Crystal, Symmetry, measured, Theory, Theoretical band gap Eg [eV]
CuAu-ordered AsGa2P, No. 115, "AsGa2P (alloy, F-43m): band gap 2.0 eV (300 K)", GW (G0W0@PBE), 1.66
C10H4Cl4N2O2, No. 15, -, HSE06+D3(BJ), 3.66